First-principles data

With r2SCAN, we obtain for Pb₃Br₂ClF₃ in Cmme (spin-paired calculation) an atomic volume of 21.8 A^3/atom.

With PBE, we obtain for Heusler Ru₂VGa an atomic volume of 13.6 A^3/atom.

With r2SCAN+rVV10, we obtain for strontium calcium tin sulfide (SrCaSnS₄) in Ama2 an atomic volume of 25.9 A^3/atom.

With r2SCAN+rVV10, we obtain for potassium palladium iodide (KPdI₄) in Pmmm an atomic volume of 42.9 A^3/atom.

With r2SCAN+U, we obtain for calcium copper manganese oxide (Ca₂CuMnO₅) in Pmmm an atomic volume of 11.4 A^3/atom.

Calculations on potassium iron oxide (K₃FeO₂) in P4₂/mnm with r2SCAN yield an atomic volume of 22.2 A^3/atom. In the lab, K3FeO2 (P41212) shows a volume of 21.39 Å³/atom (diffraction).

With r2SCAN, we obtain for calcium nickel silicide (CaNi₂Si₃) in I4/mmm an atomic volume of 15.3 A^3/atom.

With r2SCAN, we obtain for WN in Fm-3m an atomic volume of 10.2 A^3/atom. Experiment gives WN (P-6m2) a volume of 10.23 Å³/atom (diffraction).

With PBE, we obtain for thallium scandium sulfide (TlScS₂) in P6₃/mmc an atomic volume of 23.5 A^3/atom.

With r2SCAN, we obtain for FeCo2Ir2 in R3m an atomic volume of 12.8 A^3/atom.

Calculations on Ru8B7P in Pmm2 with r2SCAN yield an atomic volume of 10.5 A^3/atom.

With r2SCAN, we obtain for sodium cobalt manganese oxide (Na₂CoMnO₄) in P2/m an atomic volume of 9.9 A^3/atom.

With r2SCAN+U, we obtain for strontium iron chromium oxide (Sr₂FeCrO₆) in I4mm an atomic volume of 11.6 A^3/atom.

Calculations on cesium silver scandium fluoride (Cs₂AgScF₆) in Fm3̄m with r2SCAN yield an atomic volume of 18.1 A^3/atom.

Calculations on MoS₂Cl₃ in P1̄ with PBE yield an atomic volume of 27.9 A^3/atom.

Calculations on KVO2 in Pna21 with r2SCAN yield an atomic volume of 16.0 A^3/atom.